DFT results

[r²SCAN] Au2Nb (space group P6/mmm, hexagonal): cohesive energy = 4.59 eV per atom
[PBE+D3] AlN (remark: the highest polar mode's): TO phonon at Γ = 668 cm⁻¹; vs measured: zone-centre TO phonon = 673 cm⁻¹ (wurtzite, E1)
[r²SCAN] NaO6ScSe2 (space group Pnma, orthorhombic): energy of formation = -1.86 eV/atom
[r2SCAN0] rutile MnF2 (space group P42/mnm) (remark: without LO-TO splitting): top optical phonon = 492 cm-1; vs measured: highest zone-centre phonon = 476 cm⁻¹ (polarized Raman scattering at room temperature)
[RPBE] delafossite CuInO2 (space group R-3m): lattice constant a = 3.395 Å, lattice constant c = 17.639 Å; vs measured: a = 3.292, c = 17.388 Å (diffraction)
[r2SCANh] Ge2Na2S6Zn (space group Cc, monoclinic): theoretical least direct gap = 3.50 eV; vs measured: band gap = 3.25 eV
[r2SCAN+D4] EuSe2 (space group I4/mcm, tetragonal): net moment = 2.33 μB/atom; vs measured: saturation moment per atom = 2.333 μB (tetragonal, single crystal, in a saturating field, 2 K, isothermal magnetisation)
[vdW-DF2] Li2O3Si (space group Cmc21, orthorhombic): lattice constant a = 9.459 Å, lattice constant b = 5.437 Å, lattice constant c = 4.778 Å; vs measured: a = 9.36, b = 5.395, c = 4.675 Å (diffraction, on the paper's own axes)
[vdW-DF-cx] IrSn2 (space group Fm-3m, cubic): lattice constant a = 6.360 Å; vs measured: a = 6.34 Å (cF12)
[rev-vdW-DF2, Reuss's bound, as under hydrostatic pressure] α-B3BiO6: bulk modulus = 21 GPa; vs measured: bulk modulus = 38 GPa (high-pressure powder XRD)
[vdW-DF-cx] Td-Te2W: lattice constant a = 3.477 Å, lattice constant b = 6.259 Å, lattice constant c = 13.997 Å; vs measured: a = 6.282, c = 14.07 Å (Td orthorhombic, 300 K, powder XRD, on the paper's own axes)
[vdW-DF2] helvine (Be3Mn4O12SSi3): theoretical least direct gap = 2.41 eV
[r²SCAN] rock-salt BaS (space group Fm-3m, cubic) (remark: of the electrons alone, at long wavelengths): refractive index = 2.09, birefringence = 0.000; vs measured: refractive index = 2.155 (B1, rock salt, at 589 nm)
[GGA-PBE] CsTbCdSe3 (space group Cmcm): volume = 33.0 Å³/atom; vs measured: volume = 31.23 Å³/atom (153 K, diffraction)
[GGA-PBE] cubic CdIn2S4: volume = 23.9 Å³/atom; vs measured: volume = 22.48 Å³/atom (diffraction)
[RPBE] CoPS3 (space group C2/m, monoclinic) (remark: it relaxed far from the starting structure): lattice constant a = 5.838 Å, lattice constant b = 10.111 Å, lattice constant c = 8.590 Å, cell angle β = 108.79 degrees; vs measured: a = 5.897, b = 10.216, c = 6.664 Å (monoclinic layered, single crystal, 250 K, single-crystal neutron diffraction, on the paper's own axes)